DFT results

crystal & space group & case & method & remark & volume [Å³ per atom] & lab value \\
\hline
Ba$_2$Au$_3$Pb$_4$As & P$\bar{4}$m2, tetragonal & - & DFT-r2SCAN & - & 29.1 & - \\
YInAl$_2$N$_4$ & C2/m, monoclinic & - & PET-OMat-S (machine-learned potential) & - & 11.1 & - \\
Ni2In-type MnFeGe & P63/mmc & +2% uniaxial strain along [1-100] & MACE-MPA-0 (machine-learned potential) & - & 12.5 & - \\
purple plague (AuAl2) & Fm-3m & -2% biaxial strain in the (111) plane & BEEF-vdW & - & 18.4 & unstrained AuAl2 (Fm-3m): volume = 18.00 Å³/atom (diffraction) \\
MgV$_2$O$_5$ & Cmcm, orthorhombic & +2.4% uniaxial strain along [001] & DFT-r2SCAN & - & 12.7 & - \\
Cd$_3$In & Pm$\bar{3}$m, cubic & - & r²SCAN-L & - & 23.2 & - \\
Cd$_3$PbS$_4$ & Pm$\bar{3}$m, cubic & - & PET-MAD-S 1.6 (machine-learned potential) & - & 21.8 & - \\
MnNi$_2$Al$_4$ & R$\bar{3}$m, rhombohedral & - & DFT-PBEsol & - & 13.2 & - \\
chalcopyrite copper aluminum diselenide & - & +1.5% biaxial strain in the (100) plane & MS-B86bl & - & 22.2 & unstrained CuAlSe2 (I-42d): volume = 21.54 Å³/atom (diffraction) \\
Hg$_5$Mg$_2$Te$_7$ & R$\bar{3}$m, rhombohedral & - & DFT-PBEsol & - & 26.9 & - \\
Pb$_4$SnSe$_5$ & R$\bar{3}$m, rhombohedral & - & DFT-PBEsol & - & 28.0 & - \\
HgMg$_2$S$_2$Te & P3m1, trigonal & - & DFT-r2SCAN & - & 26.9 & - \\
CaIn$_3$ & Pm$\bar{3}$m, cubic & - & DFT-r2SCAN & - & 25.8 & - \\
Ag$_3$Sn$_2$Sb & P4/mmm, tetragonal & - & vdW-DF2 & - & 25.8 & - \\
Cs2Ru4As3P & Amm2 & - & DFT-PBEsol & - & 23.2 & - \\
TaPd & P4/nmm, tetragonal & - & DFT-r2SCAN & - & 16.4 & - \\
LaAuZn$_2$Si & Imm2, orthorhombic & - & DFT-r2SCAN & - & 19.3 & - \\
Ga3Al2P4Sb & Imm2 & +3% biaxial strain in the (001) plane & PET-OMAD-S (machine-learned potential) & - & 22.3 & - \\
Pd$_9$CuSn$_2$ & P4/mmm, tetragonal & -2% uniaxial strain along [110] & DFT-r2SCAN & - & 15.4 & - \\
barium orthostannate (Ba$_2$SnO$_4$) & Fddd, orthorhombic & - & rigid-ion Morse (force field) & - & 20.8 & Ba2SnO4 (I4/mmm): volume = 16.17 Å³/atom (diffraction) \\
Ti$_3$MoCo$_4$ & R$\bar{3}$m, rhombohedral & - & DFT-PBEsol & - & 12.8 & - \\
Fe$_4$PtPd & F$\bar{4}$3m, cubic & +1% uniaxial strain along [001] & r²SCAN+rVV10 & - & 12.9 & - \\
Hg$_4$ZnSeTe$_4$ & R3m, rhombohedral & +1% uniaxial strain along [0001] & PET-OMat-S (machine-learned potential) & - & 34.4 & - \\
Cd$_3$Zn$_2$Te$_5$ & Cm, monoclinic & - & bond-order (force field) & - & 31.2 & - \\
Mg$_2$CdI$_6$ & C2/m, monoclinic & at 2 GPa & r²SCAN+D3(BJ) & - & 32.2 & - \\
Lu$_3$O & P6$_3$22, hexagonal & - & DFT-PBEsol & - & 20.3 & - \\
Mg2LuBiO6 & R3 & - & MACE-MPA-0 (machine-learned potential) & - & 12.4 & - \\
FePt$_5$ & C2/m, monoclinic & - & DFT-PBEsol & doubtful: the run may have ended in a false, metastable or unconverged electronic or spin state & 14.2 & - \\
VWO5 & C2/c & - & DFT-PBEsol & - & 14.5 & - \\
BaSrZrTiO$_6$ & P4mm, tetragonal & - & AM05 & - & 13.4 & - \\
Rb2CaSe2O8 & R-3m & - & SevenNet-l3i5 (machine-learned potential) & - & 16.5 & - \\
CaAgTeBr & R$\bar{3}$m, rhombohedral & - & PET-MAD-S 1.6+D3(BJ) (machine-learned potential) & - & 28.9 & - \\